Computed values

DFT-PBE run on MoAlC2 (P-6m2) finished: density of states within about 0.2 eV of the Fermi level = 0.240 states/eV per atom, mean Fermi velocity = 7.502 10⁵ m/s
PBEsol+D3 run on defect chalcopyrite cadmium gallium selenide finished: mean electron mass = 0.13 electron masses [experiment: electron mass = 0.14 m_e (single crystal, 13 K, analysis of measured exciton spectra)]
DFT (LDA) run on HfSiC2 (P3m1) finished: hole mass (harmonic mean over directions) = 0.900 m_e
DFT-PBEsol run on MoAl (Cmmm) finished: electron-phonon coupling constant λ = 0.396, electrons' mean free path at 300 K = 9.339 nm
DFT-PBE run on L12 ScGa3 (Pm-3m), -0.75% biaxial strain in the (111) plane finished: density of states within about 0.2 eV of the Fermi level = 0.438 states/eV per atom, energy relative to the unstrained cell = 1.000 meV/atom, mean in-plane stress, positive in tension = -1.064 GPa
DFT-PBEsol run on CdAg2Y (Fm-3m), lattice parameters set to MgAg2Cd values finished: calculated band gap = 0.0 eV
SCAN run on HfNiSi (F-43m) finished: mean electron mass = 0.64 electron masses
DFT-PBEsol run on zinc silicon nitride (P3m1), -1% biaxial strain parallel to (10-10) finished: bulk modulus = 199 GPa
GW (G0W0 from PBE) run on LiKTe (P4/nmm) finished: calculated smallest direct gap = 3.944 eV
DFT-PBEsol run on VZrTiC2 (R3m) finished: energy of formation = -0.6 eV per atom
TPSS run on zinc-blende silicon carbide (remark: doubtful: the result may have an error that comes from the set-up or the analysis) finished: mean electron mass = 0.29 electron masses [experiment: electron mass = 0.31 m_e (zincblende)]
DFT-PBEsol run on InYAl2N4 (I-4) (remark: without LO-TO splitting) finished: top optical phonon = 673 cm⁻¹
DFT-PBEsol run on ordered Ta1.5Nb0.5C (P3m1) finished: bulk modulus = 262 GPa
HSE06@PBE run on BAl2P3 (Imm2) finished: calculated smallest direct gap = 1.879 eV
rSCAN run on B3 aluminum phosphide, +1% biaxial strain parallel to (001) finished: calculated smallest direct gap = 3.722 eV [experiment: unstrained AlP (F-43m): smallest direct gap = 3.62 eV]
SevenNet-l3i5 (machine-learned potential) run on VTaN2 (P-6m2) (remark: without LO-TO splitting) finished: top optical phonon = 745 cm⁻¹